Ag8Mn7HfF48 [No. 2]
functional: r2SCAN+U
largest atomic moment: 2.46 μB
magnetisation: 0.18 T
lead of parallel spins over the best other order: -16 meV per magnetic atom

Ti11Ta7Sn9C12 [P31m]
functional: r2SCAN
bulk modulus: 160 GPa

K2Ba [No. 194]
functional: r2SCAN+rVV10
formation energy: 0.0 eV per atom

Ca2MgTe3 [C2/m]
functional: the Bethe-Salpeter equation (on r2SCAN's bands)
binding energy of the lowest singlet exciton by the Bethe-Salpeter equation: 0.198 eV

VSbO5 [No. 92]
functional: r2SCAN+rVV10
calculated band gap: 2.5 eV

ScTiCo2Si2 [P21/c], (22-1) surface
functional: r2SCAN
surface energy: 2.1 J/m²

Se8S [C2]
functional: r2SCAN
formation energy: 0.0 eV per atom

Pt2NiAl [I4/mmm], (112) surface
functional: RPBE
adsorption energy of O by RPBE: 0.29 eV
adsorption energy of CO by RPBE: -1.43 eV
adsorption energy of O less that of CO by RPBE: 1.72 eV

Mo7(PO4)6 [No. 2]
functional: r2SCAN+U
volume: 12 Å³ per atom

CdAlO2 [No. 166], (0001) slab
functional: r2SCAN+U
work function: 4.8 eV

La3V2O7 [C2/m]
functional: r2SCAN
largest atomic moment: 1.65 μB
magnetisation: 0.00 T
lead of parallel spins over the best other order: -44 meV per magnetic atom

scheelite-type PbWO4 [No. 88], (001) slab
functional: r2SCAN
surface energy: 0.3 J/m²

CaSnF6 [P-31c]
functional: r2SCAN+rVV10
density: 3.79 g/cm³
energy above competing phases: -71 meV/atom
cohesive energy: 4.69 eV/atom

LiZr3Pt2N [No. 227]
functional: r2SCAN
bulk modulus: 173 GPa

La2Zn4ThO4S5 [I-4m2]
functional: r2SCAN
density: 5.23 g/cm³
cohesive energy: 5.13 eV/atom

Lu2Mo3O12 [Pbcn], (100) surface
functional: the study of adsorption in HSE06 (starting from r2SCAN's structures)
adsorption energy of OH by HSE06: 2.22 eV

Ge3F8 [P21/c], (101) surface
functional: r2SCAN+rVV10
surface energy: 0.2 J/m²

TaNb2SnC2 [No. 194]
functional: r2SCAN
bulk modulus: 212 GPa

Ta8Ni32Zn8C [No. 160], spin-paired calculation
functional: r2SCAN
volume: 12 Å³ per atom

Ni2SiO4 [No. 74]
functional: r2SCAN+U
remark: the magnetic order is undecided
magnetic moment: 0.0 μB per atom

MgMn2P2 [P-3m1]
functional: HSE06
calculated least direct gap: 1.74 eV

BaTa10C9 [No. 123]
functional: r2SCAN
calculated band gap: 0.0 eV

Rh8CdZn7Sb8 [No. 166], (0001) slab
functional: r2SCAN
remark: on the Zn side of (0001), next to Sb and Zn
barrier to splitting adsorbed H2 in r2SCAN: 0.54 eV
barrier to splitting gaseous H2 in r2SCAN: 0.47 eV
energy of H2's fragments side by side in r2SCAN: 0.29 eV
transition-state energy for splitting H2 in r2SCAN: 0.47 eV

M-Nb2O5 [I4/mmm]
functional: r2SCAN
volume: 14 Å³ per atom
experiment: volume 14.29 Å³/atom (diffraction)

Cs2RbAl2AsSe3 [No. 31]
functional: HSE06
calculated band gap: 0.4 eV

W2Se3S [No. 62]
functional: r2SCAN
magnetic moment: 0.0 μB per atom

K3Er2RhS6 [No. 12]
functional: r2SCAN
density: 4.40 g/cm³
energy above competing phases: 77 meV/atom

KLiBaCaH6 [F-43m]
functional: r2SCAN
bulk modulus: 28 GPa

CsXe34I [No. 187], (20-21) slab
functional: r2SCAN+rVV10
surface energy: 0.1 J/m²

Ba2P7Br [No. 11]
functional: r2SCAN
volume: 26 Å³ per atom

MgTiGaB3 [P-3m1]
functional: r2SCAN
bulk modulus: 144 GPa

Li16Zn8Al16Se37S2 [No. 1]
functional: r2SCAN
volume: 23 Å³ per atom